With DFT-PBEsol, we obtain for the (100) face of RuIr2Co (I4/mmm) (t_film = 3.7 Å) a mean NN distance of 2.460 Å, a slab thickness d between the centres of the outermost atoms of 1.792 Å and a shortest interatomic distance of 2.459 Å. With DFT (LDA), we obtain for the Pd_Ni defect (4-fold site) in Ca2Ni3ZnSi4 (C222) (on 1 of 9 sublattice sites) (remark: doubtful: it includes the strain energy of another functional's geometry) an energy of substitution of -0.58 eV. With rVV10, we obtain for W2SSe3 (Pmm2) a calculated width of the largest electronic gap close to EF of 0.848 eV and a calculated energy gap between occupied and unoccupied states of 0.848 eV. With mBEEF, we obtain for a two-dimensional crystal of Re2SSeTe2 (P-1) (2 layers thick) an E_vac − E_VBM of 5.24 eV. Calculations on Nb3Zn (Pm-3n) with HSE12s yield a D(E) averaged from about 0.4 eV below to about 0.4 eV above EF of 1.019 states/eV per atom. Calculations on Ca2Ni (Cmcm) with DFT-PBEsol yield an average volume per atom of 27.0 A^3/atom. With DFT-HSE06, we obtain for Mg2PtAg2Pd (Pm) a D(E) averaged from about 0.4 eV below to about 0.4 eV above EF of 0.252 states/eV per atom. Calculations on the (11-20) surface of CsGeSbBr6 (P312) (10.8 Å film) with DFT-r2SCAN yield a surface energy of 0.10 J m⁻². Calculations on the Se_Ga defect in wurtzite gallium(III) phosphide (P63mc) (doped with 12.5% selenium) with DFT-HSE06 yield a calculated width of the largest electronic gap close to EF of 0.461 eV and a calculated energy gap between occupied and unoccupied states of 0.000 eV. When GaP (P63mc) is measured, the band gap is 2.19 eV (nanostructure, film, 10 K, photoluminescence excitation). With BLYP, we obtain for the V_Bi^× defect in NaLi2LaBi2 (C2/m) (24-atom simulation cell) (remark: doubtful: the moment doesn't fit the electron count, so bands are partly filled on this k-mesh) a net spin magnetic moment per cell of 0.668 Bohr magnetons and a largest atomic spin magnetic moment of 0.068 Bohr magnetons. With DFT-r2SCAN, we obtain for the Sn_Ge^× defect (site 5 of 5) in SnGe11 (C222) (24-atom simulation cell) a mean outward relaxation of the nearest neighbours around the defect of 0.117 Å and a maximum atomic displacement in the host lattice of 0.130 Å. Calculations on the (11-20) face of InAl3Sb4 (R3m) (t_film = 6.6 Å) with DFT (LDA) yield a CBM depth below vacuum of 4.78 eV. With DFT-HSE06, we obtain for Ti4GeSi (P4/mcc) (remark: doubtful: it includes the strain energy of another functional's geometry) a ΔHf of -0.69 eV/atom. With DFT-r2SCAN, we obtain for the (100) surface of CsCuS (Cmcm) (7.9 Å film) a calculated Eg (direct) of 0.530 eV. Calculations on the Pb_Mg defect (site 4 of 4) in Ca3Mg7Ag4 (C2/m) (on 1 of 21 sublattice sites) with DFT (LDA) (remark: doubtful: it includes the strain energy of another functional's geometry) yield an energy of substitution of -0.37 eV. With HSE06+D3(BJ), we obtain for a two-dimensional crystal of ZrTiSe4 (C2/m) (1-layer-thick film) a calculated Eg (direct) of 0.623 eV. With DFT-PBEsol, we obtain for the (100) face of Cs2SnBr4I2 (I4/mmm) (t_film = 15.9 Å) a CBM depth below vacuum of 5.40 eV. With DFT-r2SCAN, we obtain for a neutral Zn vacancy (next to 1 Ir, 1 La and 12 Zn) in LaIrZn11 (P-1) (26-atom cell) a mean outward relaxation of the nearest neighbours around the defect of -0.023 Å and a maximum atomic displacement in the host lattice of 0.238 Å. With DFT-PBEsol, we obtain for the (110) face of Hf5MoRu4 (P4/mmm) (t_film = 9.1 Å) a calculated VBM–CBM gap of 0.00 eV. Calculations on the V_Ge^× defect (site 2 of 4) in SnSi5C2Ge4 (P3m1) (36-atom simulation cell) with DFT-HSE06 yield a D(E) averaged from about 0.4 eV below to about 0.4 eV above EF of 0.115 states/eV per atom. Calculations on the Sb_S defect in Mg5SSe4 (Immm) (on 1 of 7 sublattice sites) with DD-RSH-CAM (remark: doubtful) yield a calculated width of the largest electronic gap close to EF of 1.355 eV. Calculations on the V_Ni^× defect (site 3 of 3) in PdNi3Se6 (R3) (30-atom simulation cell) with DFT-HSE06 yield a D(E) averaged from about 0.4 eV below to about 0.4 eV above EF of 0.421 states/eV per atom. Calculations on As substituting for O in Li2O (Pnma) (1 in 16) with PBEsol+D3(BJ) yield a net spin magnetic moment per cell of 1 Bohr magnetons and a largest atomic spin magnetic moment of 0.257 Bohr magnetons. Calculations on the Se_Te defect in Pt2Bi3Te (P-3) (on 1 of 6 sublattice sites) with optB88-vdW (remark: doubtful: it includes the strain energy of another functional's geometry) yield an energy of substitution of -0.05 eV. Calculations on a two-dimensional crystal of In3SeF7 with N12 (remark: doubtful) yield a CBM depth below vacuum of 4.23 eV. Calculations on the Hg_B defect in RbZn2BO3Cl2 (R32) (on 1 of 4 sublattice sites) with DFT-r2SCAN yield a net spin magnetic moment per cell of 1 Bohr magnetons and a largest atomic spin magnetic moment of 0.510 Bohr magnetons. With DFT-HSE06, we obtain for the (0001) face of Rh2In3 (P-3m1) (t_film = 5.5 Å) (remark: doubtful: it includes the strain energy of another functional's geometry) a surface energy of 1.04 J m⁻². With DFT-HSE06, we obtain for the (100) surface of Cs4TeHI (I4mm) (14.1 Å film) a CBM depth below vacuum of 1.40 eV. Calculations on the (100) surface of In2Ga3As2Sb3 (Imm2) (4.3 Å film) with PET-OMAD-S+D3(BJ) (machine-learned potential) yield a surface energy of 0.67 J m⁻². Calculations on In2GaBi3 (P2/m) with DFT-r2SCAN yield an a of 3.472 Å, a unit-cell parameter b of 4.809 Å, a lattice constant c of 3.428 Å, a density of 8.960 g/cm3, a mean NN distance of 3.402 Å and an average bond length from In to its 12 closest atoms of 3.444 Å. With DFT-PBEsol, we obtain for the N_C defect (site 1 of 4) in disilicon carbide (Cm) (on 1 of 12 sublattice sites) a D(E) averaged from about 0.4 eV below to about 0.4 eV above EF of 0.160 states/eV per atom. With DFT-HSE06, we obtain for the (100) face of BaInAlTe4 (P4/nbm) (t_film = 12.8 Å) an E_vac − E_VBM of 5.96 eV.